First-principles data

When URhIn (#189) (+1.5% (0001) biaxial strain) is calculated with DFT-PBEsol, the atomic volume is 20.2 Å3/atom. We ran DFT-r2SCAN on columbium carbide (NbC) (#187) (+1.6% uniaxial deformation along [0001]) and found that its avg. transverse strain ε_T is -0.339 %. When Ga2Zn2O5 (#164) is calculated with rev-vdW-DF2 (remark: doubtful: the cell is unstable against strain in DFT), the C11 is 114.2 GPa, the C12 is 294.4 GPa, the C13 is 27.05 GPa, the C33 is 73.16 GPa and the C44 is 14.46 GPa. In the lab, ZnS (P63mc) shows a volume of 19.81 Å³/atom (4-layer polytype, diffraction). When 4H-ZnS (P63mc) is calculated with DFT-r2SCAN, the atomic volume is 19.6 Å3/atom. We ran PET-OMat-S (machine-learned potential) on NiCo3Ge3Si (#146) and found that its C44 is 62.24 GPa, its Hill-averaged Poisson ratio is 0.305, its longitudinal wave velocity of the polycrystalline aggregate is 5.633 km/s, its transverse elastic wave velocity in the polycrystal is 2.984 km/s and its elastic-constant Debye temperature T_D is 431.6 K. When Cs2Te3 (#36) (-1% uniaxial deformation along [100]) is calculated with SCAN, the calculated E_g^dir is 0.893 eV. When Zr3Ti3CoSeS (#174) is calculated with HISS+SOC, the calculated energy gap is 0.00 eV. When MoIr3Mn2 (#12) is calculated with MACE-MPA-0 (machine-learned potential) (remark: not the ground state), the atomic volume is 14.0 Å3/atom. When Hf2SiNi4Ge4 (#71) is calculated with MACE-MPA-0 (machine-learned potential), the bulk modulus K is 136 GPa. We ran MS-PBEl on Au2Cu3NiBi2 (#38) and found that its density of states N(E) averaged over approximately E_F ± 0.2 eV is 0.419 states/eV per atom. When Cs4Hg4Tl4BiSb3 (#160) is calculated with PET-OMat-S (machine-learned potential) (remark: without LO-TO splitting), the highest-frequency Γ mode without LO–TO splitting is 90 1/cm. When MnRh2WO8 (#65) (-3.6% (100) biaxial strain) is calculated with DFT (LDA), the magnetic moment per atom is 0.20 μB per atom. When Sc3RuIr2Al3 (#189) is calculated with DFT-r2SCAN, the atomic volume is 16.7 Å3/atom. When MoSSe (#6) is calculated with r2SCAN+rVV10, the ⟨d_NN⟩ (Mo site, 6-fold coordination) is 2.502 angstrom. We ran DFT-PBEsol on RuPdCo (#156) and found that its density of states N(E) averaged over approximately E_F ± 0.2 eV is 1.120 states/eV per atom, its spin polarization near the Fermi level is -35.63 % and its largest single-site spin moment (m_max) is 1.926 Bohr magnetons. We ran SevenNet-0 (machine-learned potential) on BaCaPBr (#166) and found that its C44 is 17.43 GPa, its Hill-averaged Poisson ratio is 0.312, its longitudinal wave velocity of the polycrystalline aggregate is 3.393 km/s, its transverse elastic wave velocity in the polycrystal is 1.774 km/s and its elastic-constant Debye temperature T_D is 181.9 K. When ZrTa2SiC4 (R3m) is calculated with DFT-HSE06, the density of states N(E) averaged over approximately E_F ± 0.2 eV is 0.146 states/eV per atom. We ran DFT (LDA) on α-BaZrP2O8 (#12) and found that its calculated E_g^dir is 4.226 eV. When Pb2AlNbO6 (#225) (in the Ba2AlNbO6 lattice) is calculated with DFT-HSE06, the average nearest-neighbor distance is 2.141 angstrom and the ⟨d_NN⟩ (Pb site, 12-fold coordination) is 2.810 angstrom. When CaGdSeS (#99) is calculated with DFT-PBEsol (remark: not the ground state), the ρ_calc is 5.579 g/cm3, the average nearest-neighbor distance is 2.787 angstrom, the lattice parameter a is 4.019 angstrom, the lattice constant c is 11.37 angstrom and the ⟨d_NN⟩ (Gd site, 6-fold coordination) is 2.842 angstrom. When TiNbCo5Al (#25) is calculated with DFT-PBEsol, the atomic volume is 11.8 Å3/atom. In the lab, Kr (solid, Fm-3m) at ambient pressure shows a band gap of 11.6 eV (single crystal). We ran HSEsol on krypton (Kr) (#194) (pressurized to 4 GPa) and found that its calculated energy gap is 8.79 eV. We ran PET-OMat-S (machine-learned potential) on RuNiPd4 (#38) and found that its bulk modulus K is 177 GPa. Experiment gives unstrained LaAlO3 (R-3c) a volume of 11.05 Å³/atom (diffraction). When rhombohedral lanthanum aluminium oxide (-1% (10-10) biaxial strain) is calculated with DFT-r2SCAN, the atomic volume is 10.7 Å3/atom.